formula  symmetry  functional  remark  average volume per atom [A^3/atom]  experiment
MoTiZr2Si8  P2, No. 3  SevenNet-0 (machine-learned potential)  -  15.2  -
Si  -  LAK  -  20.4  volume = 20.02 Å³/atom (298 K, diffraction)
Al2GaCo2  P3m1, No. 156  SevenNet-0 (machine-learned potential)  -  13.5  -
ZrNI  R-3m, No. 166  PET-OMat-S+D3(BJ) (machine-learned potential)  -  20.7  -
monoclinic ZrO2  -  DFT (r2SCAN)  -  11.8  volume = 11.72 Å³/atom (diffraction)
TlAlTi6N2  Fm-3m, No. 225  LAK  -  14.8  -
Ru2TaTi  P4/mmm, No. 123  PET-MAD-S 1.6 (machine-learned potential)  -  15.3  -
ReMo2TiS8  Pmm2, No. 25  GFN1-xTB (tight binding)  doubtful: it relaxed to a cell whose proportions differ from the given one's by over 8%  17.4  -
ZnNiLaSi  Cmmm, No. 65  DFT-PBE  -  19.1  -
Mn3As2  C2/m, No. 12  DFT-PBEsol  -  13.3  -
InAlN2  P3m1  DFT-PBEsol  -  12.9  -
α-quartz-type GaAsO4  P3121, No. 152  DFT-PBEsol  -  13.8  volume = 13.61 Å³/atom (173 K, diffraction)
SnSeS  P2/m, No. 10  DFT (LDA)  -  23.2  -
Si6Sn5Ge  Cm, No. 8  GFN1-xTB (tight binding)  -  26.3  -
Ga3Al5As8  Cm  DFT (r2SCAN)  -  22.8  -
IrBr3  C2/m, No. 12  PBE+D3(BJ)  -  26.3  volume = 25.96 Å³/atom (diffraction)
GeSi2O6  C222, No. 21  DFT (r2SCAN)  -  14.5  -
Al9Ta2Ti  Fmmm, No. 69  DFT (r2SCAN)  -  15.6  -
ordered Sn0.5Ge0.5  P-6m2, No. 187  DFT (LDA)  -  27.2  -
AlInB4N6  Cm, No. 8  MACE-MPA-0 (machine-learned potential)  -  8.1  -
ZrHfNi2Co2Si4  C222, No. 21  DFT-PBEsol  -  13.2  -
CaCdMgO3  C2/m, No. 12  DFT-PBEsol  -  14.1  -
Zn3O2S  Imm2, No. 44  DFT-PBE  -  14.5  -
As4S4TeSe  Imm2  PBEsol+D3  doubtful: it relaxed to a cell whose proportions differ from the given one's by over 8%  23.6  -
Sn2Ge2Se2STe  Pm, No. 6  rev-vdW-DF2  -  26.1  -
ordered CdTe0.25Se0.75  P-43m, No. 215  DFT (r2SCAN)  -  30.4  -
B2 CoGa  Pm-3m  MACE-MPA-0 (machine-learned potential)  -  12.0  volume = 11.92 Å³/atom (diffraction)
VO2  Pnma, No. 62  MACE-MPA-0 (machine-learned potential)  doubtful: it relaxed to a cell whose proportions differ from the given one's by over 8%  16.6  VO2 (P21/c): volume = 9.79 Å³/atom (diffraction)
Ga4CaBaP4  P-3m1, No. 164  PET-MAD-S 1.6 (machine-learned potential)  -  22.3  -
MoTaSe4  Cm, No. 8  PBE+D3(BJ)  -  20.2  -
Cu5Ni  C2/m, No. 12  PET-MAD-S 1.6 (machine-learned potential)  -  11.2  -
ordered In0.4Al0.6As  C2, No. 5  PET-MAD-S 1.6 (machine-learned potential)  -  24.9  -